Calculated properties

GGA-PBE gives Sn3GeO8 (space group C2/m) (-4.5% uniaxial strain along [100]) a m<sub>e</sub>* of 0.18 m_0.
GGA-PBEsol gives Hf<sub>3</sub>CN<sub>2</sub> (space group P2<sub>1</sub>/m) ((001) plane strained biaxially by +2%) an atomic volume of 12 Å^3/atom.
GGA-PBEsol gives AgBiOTe (space group P4/nmm) ([100]–[001] shear strain: +3.38%) (remark: doubtful: the gap is so narrow that the bands may be crossed or inverted) a calculated band gap E<sub>g</sub> of 0.1 eV.
GGA-PBEsol predicts that epsilon-FeSi (space group P213) has an atomic volume of 11 Å^3/atom.
r²SCAN gives Cs<sub>2</sub>Te<sub>3</sub> (space group Cmc2<sub>1</sub>) a m<sub>e</sub>* of 0.43 m_0.
GGA-PBE predicts that VMoC<sub>2</sub> (space group P4/mmm) (same cell size and shape as VNbC<sub>2</sub>) has a C<sub>13</sub> of 125.0 GPa, a C<sub>33</sub> of 536.4 GPa, a C<sub>44</sub> of 147.2 GPa, a Poisson's ratio (Voigt–Reuss–Hill average) of 0.231, a v<sub>L</sub> (polycrystal) of 8.356 km/s and a transverse sound velocity v<sub>t</sub> of the polycrystalline aggregate of 4.940 km/s.
GGA-PBEsol predicts that CoAgAl<sub>2</sub> (space group P4/mmm) (FM) has a total magnetic moment per atom of 0.1 μB/atom.
LDA predicts that Ge<sub>7</sub>Si (space group Pmm2) ((100) plane strained biaxially by +3%) has a frequency of the lowest Γ-point optical mode (negative values denote imaginary frequencies) of 78.12 cm^-1.
GGA-PBE predicts that AgInTe<sub>2</sub> (space group P-4m2) has a frequency of the lowest Γ-point optical mode (negative values denote imaginary frequencies) of 32.63 cm^-1.
GGA-PBEsol predicts that InGaAlP<sub>3</sub> (space group P3m1) has a transverse sound velocity v<sub>t</sub> of the polycrystalline aggregate of 3.306 km/s and an elastic Debye temperature θ<sub>D</sub> of 391.5 K.
PET-OMat-S (machine-learned potential) gives Fe<sub>2</sub>Co<sub>3</sub>Au<sub>3</sub> (space group P4mm) a ΔE<sub>f</sub> of 0.1 eV atom⁻¹.
GGA-PBEsol gives L12 LaPd<sub>3</sub> ((001) plane strained biaxially by -3%) a mass per unit volume of 10.97 g/cm^3, a mean nearest-neighbor separation of 2.847 Å, a shortest La–neighbor distance in the first coordination shell of 2.847 Å, a first-shell La bond distance (max.) of 2.937 Å and a strain perpendicular to the (001) plane of 3.074 %.
PET-MAD-S 1.6 (machine-learned potential) predicts that CdZn2O3 (space group Imm2) (-0.75% biaxial strain in the (001) plane) has a ΔE vs. the undeformed cell of 0.303 meV atom⁻¹ and a ⟨σ<sub>∥</sub>⟩ (tension positive) of -0.514 GPa.
GGA-PBEsol gives WMoSe<sub>4</sub> (space group P-6m2) ((0001) plane strained biaxially by +2%, remaining dimensions unchanged) a calculated minimum direct band gap of 1.093 eV. As measured, unstrained WMoSe4 (alloy, P63/mmc) has a smallest direct gap of 1.56 eV (optical absorption at room temperature).
GGA-PBEsol gives BAl<sub>2</sub>AsSb<sub>2</sub> (space group Cm) a B<sub>0</sub> of 72 GPa.
SevenNet-l3i5+D3(BJ) (machine-learned potential) gives La<sub>2</sub>ScAlO<sub>6</sub> (space group R-3) a C<sub>44</sub> of 64.78 GPa.
PW91 gives a freestanding sheet of ordered Mg$_{0.5}$Cd$_{0.5}$Cl$_{2}$ (in-plane uniaxial ε = +2%, ⊥ shortest lattice translation) a calculated band gap E<sub>g</sub> of 4.4 eV.
PBE0 gives ZrTi<sub>3</sub>O<sub>8</sub> (space group Cmmm) a calculated minimum direct band gap of 4.491 eV.
GGA-PBE predicts that Ga<sub>2</sub>AlP<sub>2</sub>As (space group P3m1) has a ΔE<sub>f</sub> of -0.5 eV atom⁻¹.
RPBE predicts that Pt<sub>2</sub>Ni<sub>2</sub>SiGe<sub>3</sub> (space group Pm) has a density of states within about 0.2 eV of the Fermi energy of 0.276 states/eV per atom.
LDA predicts that Hf<sub>2</sub>Zr<sub>2</sub>AuCu (space group C2/m) ((010) plane strained biaxially by -4.5%) has a density of states within about 0.2 eV of the Fermi energy of 0.637 states/eV per atom.
r²SCAN predicts that SiC (space group I-4m2) ((001) plane strained biaxially by -2%) (remark: doubtful) has a ΔE vs. the undeformed cell of 6.058 meV atom⁻¹.
LDA gives Hf<sub>2</sub>Ti<sub>3</sub>CN<sub>4</sub> (space group C2/m) ((100) plane strained biaxially by +3%, remaining dimensions unchanged) a mean nearest-neighbor separation of 2.151 Å, a shortest N–neighbor distance in the first coordination shell of 2.106 Å and a first-shell N bond distance (max.) of 2.277 Å.
GGA-PBE gives BSc<sub>2</sub>N<sub>3</sub> (space group P3m1) (remark: doubtful: it includes the strain energy of another functional's geometry) a ΔE<sub>f</sub> of -0.9 eV atom⁻¹.
HSE06@PBE gives a freestanding sheet of In<sub>2</sub>TeSe (in-plane strain: +1%, biaxial) a calculated band gap E<sub>g</sub> of 1.6 eV.
GGA-PBEsol gives Pd<sub>2</sub>Pt<sub>3</sub>Ni<sub>3</sub> (space group Pmmm) a total magnetic moment per atom of 0.4 μB/atom.
PET-OMat-S (machine-learned potential) gives NaGdO<sub>2</sub> (space group I4<sub>1</sub>/amd) ((001) plane strained biaxially by +3%, remaining dimensions unchanged) a ΔE vs. the undeformed cell of 20.08 meV atom⁻¹ and a ⟨σ<sub>∥</sub>⟩ (tension positive) of 6.789 GPa.
GGA-PBE predicts that Cd<sub>8</sub>S<sub>4</sub>Te<sub>3</sub>Se (space group P3m1) has a ΔE<sub>f</sub> of -0.5 eV atom⁻¹.
GGA-PBEsol predicts that Pb<sub>2</sub>SSe (space group P4/mmm) has an atomic volume of 27 Å^3/atom.
GGA-PBE predicts that zinc-blende GaAs (space group F-43m) ((001) plane strained biaxially by +2%) has a calculated band gap E<sub>g</sub> of 0.0 eV. When unstrained GaAs (zincblende, F-43m) is measured, the band gap is 1.42 eV (300 K, spectroscopic ellipsometry).
LDA predicts that AuCu3-type LaSn<sub>3</sub> has an atomic volume of 26 Å^3/atom. In experiments on it, the volume is 27.34 Å³/atom (diffraction).
GGA-PBEsol predicts that HfZrNb<sub>2</sub>O<sub>8</sub> (space group Pmm2) has a length of lattice vector a of 3.552 Å, a length of lattice vector b of 7.082 Å, a lattice parameter c of 5.062 Å, a mass per unit volume of 7.609 g/cm^3, a mean nearest-neighbor separation of 2.047 Å and a shortest Nb–neighbor distance in the first coordination shell of 2.017 Å.